TiWO5 (Pmm2) by LAK (remark: doubtful: it includes the strain energy of another functional's geometry) -> heat of formation -2.70 eV atom⁻¹
TaNb4CN4 (Amm2) by PET-OMAD-S (machine-learned potential) -> heat of formation -1.16 eV atom⁻¹
Pb6C5Ge (#156) by r2SCAN+rVV10 (remark: doubtful: it includes the strain energy of another functional's geometry) -> heat of formation 1.29 eV atom⁻¹
Mo6SbTe8 (#148) by PW91 (remark: doubtful: it includes the strain energy of another functional's geometry) -> heat of formation -0.16 eV atom⁻¹
Hf2Sn2S3Se5, 2D sheet by GGA-PBE (remark: doubtful: it includes the strain energy of another functional's geometry) -> heat of formation -0.89 eV atom⁻¹
LiAsBr4 (#12) by PET-OMAD-S+D3(BJ) (machine-learned potential) -> heat of formation -1.04 eV atom⁻¹
CaSrPt2O6 (#187) by MACE-MPA-0 (machine-learned potential) -> heat of formation -1.51 eV atom⁻¹
TiNbCo4 (R-3m) by GGA-PBEsol -> heat of formation -0.28 eV atom⁻¹
Al5P3N2 (#160) by r²SCAN (remark: doubtful: it includes the strain energy of another functional's geometry) -> heat of formation -0.74 eV atom⁻¹
Cd2SnSe2Te (#44) by GGA-PBEsol -> heat of formation -0.39 eV atom⁻¹
ordered Ga0.6In0.4P (#160) by PET-OMAD-S (machine-learned potential) -> heat of formation -0.29 eV atom⁻¹
ThO2 (#136) by LDA -> heat of formation -4.06 eV atom⁻¹ [measured: ThO2 (Fm-3m): formation enthalpy = -1227 kJ/mol, or -4.238 eV/atom (298.15 K, quoted from Huber et al.)]